First-principles data

formula	space group	case	theory	remark	result	lab value
BaPSe3	P21/c	+0.8% uniaxial strain along [001]	PET-OMat-S (machine-learned potential)	-	strain-induced change in total energy 0.244 meV/atom; tension-positive uniaxial stress 0.333 GPa	-
trigonal GeSi₅C₆	P31m	-	WC	-	volume 10.7 A^3/atom	-
tetragonal barium aluminum tantalate (Ba₂AlTaO₆)	P4/mmm	-	GW (G₀W₀@PBE)	-	calculated Eg (direct) 2.879 eV	-
trigonal MgCdZnO₃	P3m1	uniaxially strained by +1.5% along [0001]	PBE+D3	-	strain-induced change in total energy 1.378 meV/atom; tension-positive uniaxial stress 2.159 GPa	-
hexagonal Pd₂Pt₂GeSi	P6̄m2	-	DFT-PBE	-	DOS near EF (about ±0.2 eV) 0.600 states/eV per atom	-
tetragonal lead metastannate (PbSnO₃)	P4mm	-	DFT-PBE	-	volume 14.3 A^3/atom	PbSnO3 (Fd-3m): volume 15.39 Å³/atom (diffraction)
tetragonal LaTiO₂S	P4/mmm	-	DFT-PBE	-	volume 15.3 A^3/atom	-
rhombohedral SnGe	R3̄m	biaxial ε∥ = +3%, (0001) plane	DFT-PBEsol	-	strain-induced change in total energy 16.59 meV/atom; mean biaxial stress (tension positive) 3.152 GPa	-
cubic RbMo₂O₆	Fd3̄m	-	DFT (LDA)	-	E_f -2.32 eV atom⁻¹	-
hexagonal close-packed yttrium	-	-	DFT-PBEsol	-	volume 31.3 A^3/atom	volume 33.79 Å³/atom (diffraction)
CaCu5-type YCo₅	-	+2.25% biaxial strain parallel to (0001), zero out-of-plane strain	DFT-PBEsol	-	DOS near EF (about ±0.2 eV) 1.566 states/eV per atom; spin polarization P close to the Fermi level -81.07 %; highest spin moment of any atom 1.617 μ_B; strain-induced change in total energy 13.94 meV/atom; mean biaxial stress (tension positive) 7.098 GPa	unstrained YCo5 (CaCu5 type, P6/mmm): ordered moment 1.74 μB (for Co, neutron diffraction)
cubic manganese diselenide (MnSe₂)	Pa3̄	biaxial ε∥ = +2%, (001) plane	DFT-PBEsol	not the ground state	net spin moment 0.35 Bohr magnetons per atom	MnSe2 (P-3m1): saturation moment per atom 1.3 μB (monolayer, film, approximate, MBE-grown on GaSe-seeded GaAs)